Simulation summary

With DFT-r2SCAN, we obtain for hcp Ru [P63/mmc] (at 2 GPa) a density of states within about 0.2 eV of the Fermi level of 0.753 states/eV per atom and a mean Fermi velocity of 6.906 10⁵ m/s.
With PW91, we obtain for CuS [P42/mmc] (+1.6% uniaxial strain along [100]) a density of states within about 0.2 eV of the Fermi level of 0.386 states/eV per atom and a mean Fermi velocity of 6.280 10⁵ m/s.
With DFT-PBE, we obtain for ZrTiCo2Si4 [Pm] (+2% biaxial strain in the (100) plane) a density of states within about 0.2 eV of the Fermi level of 0.532 states/eV per atom.
Calculations on PtSe4V [P2/m, No. 10] (at 1 GPa) with PBE+D3(BJ) yield a density of states within about 0.2 eV of the Fermi level of 0.501 states/eV per atom, a spin polarisation near the Fermi level of 59.21 % and a largest spin moment on one atom of 1.336 μB.
Calculations on CFeV [P3m1, No. 156] (under uniaxial strain of +0.8% in the [0001] direction) with revPBE yield a density of states within about 0.2 eV of the Fermi level of 0.917 states/eV per atom, a mean Fermi velocity of 2.242 10⁵ m/s, a spin polarisation near the Fermi level of 20.99 %, a largest spin moment on one atom of 1.348 μB, an energy relative to the unstrained cell of 0.502 meV/atom and a uniaxial stress, positive in tension of 2.175 GPa.
Calculations on CoOPdS [R3m, No. 160] with DFT-r2SCAN (remark: doubtful) yield a density of states within about 0.2 eV of the Fermi level of 0.240 states/eV per atom.
With DFT-r2SCAN, we obtain for Cr2Si [P-3m1, No. 164] (ε_biax = -2.4% in the (11-20) plane) (remark: doubtful) a density of states within about 0.2 eV of the Fermi level of 0.524 states/eV per atom, a spin polarisation near the Fermi level of -92.54 % and a largest spin moment on one atom of 2.445 μB.
With DFT (LDA), we obtain for AuBiH4 [Cmmm, No. 65] (at 1.5 GPa) a density of states within about 0.2 eV of the Fermi level of 0.262 states/eV per atom.
With MS2, we obtain for AsFe2LaN [Cmcm, No. 63] (ε_biax = +2% in the (100) plane) a density of states within about 0.2 eV of the Fermi level of 0.607 states/eV per atom.
Calculations on C2NbSi [R3m, No. 160] (under uniaxial strain of +0.75% in the [1-100] direction) with DFT-PBEsol yield a density of states within about 0.2 eV of the Fermi level of 0.450 states/eV per atom, a mean Fermi velocity of 3.456 10⁵ m/s, an energy relative to the unstrained cell of 0.526 meV/atom and a uniaxial stress, positive in tension of 2.360 GPa.
Calculations on LiMg [P4/mmm, No. 123] (fixed LiBi cell) with revPBE yield a density of states within about 0.2 eV of the Fermi level of 0.448 states/eV per atom, a Drude plasma energy (mean over directions) of 6.732 eV, a Drude plasma energy (in the basal plane) of 6.858 eV, a Drude plasma energy (along c) of 6.471 eV, a resistivity times mean free path, ρλ (mean over directions) of 10.91 10⁻¹⁶ Ω m² and a resistivity times mean free path, ρλ (in the basal plane) of 10.52 10⁻¹⁶ Ω m².
Calculations on N5Nb3Ta2 [R-3m, No. 166] (at 5 GPa) with DFT-r2SCAN yield a density of states within about 0.2 eV of the Fermi level of 0.430 states/eV per atom.
With DFT (LDA), we obtain for FeCoNi [I4mm] a density of states within about 0.2 eV of the Fermi level of 1.257 states/eV per atom, a mean Fermi velocity of 2.452 10⁵ m/s, a spin polarisation near the Fermi level of -63.97 % and a largest spin moment on one atom of 2.446 μB.
With DFT-PBEsol, we obtain for CrNi3 [R-3m, No. 166] (ε_biax = -1.2% in the (0001) plane) a density of states within about 0.2 eV of the Fermi level of 1.508 states/eV per atom, a mean Fermi velocity of 2.452 10⁵ m/s, a spin polarisation near the Fermi level of -25.98 % and a largest spin moment on one atom of 0.376 μB.
Calculations on iron [Im-3m, No. 229] with DFT (LDA) yield a density of states within about 0.2 eV of the Fermi level of 1.030 states/eV per atom, a mean Fermi velocity of 4.196 10⁵ m/s, a spin polarisation near the Fermi level of 31.37 % and a largest spin moment on one atom of 1.946 μB. In the lab, it shows an ordered moment of 2.2 μB (for Fe, by neutron scattering).
With PBE+D3, we obtain for NaLiAu2Ge2 [Imm2] (+2.4% biaxial strain in the (100) plane, other dimensions held) a density of states within about 0.2 eV of the Fermi level of 0.274 states/eV per atom.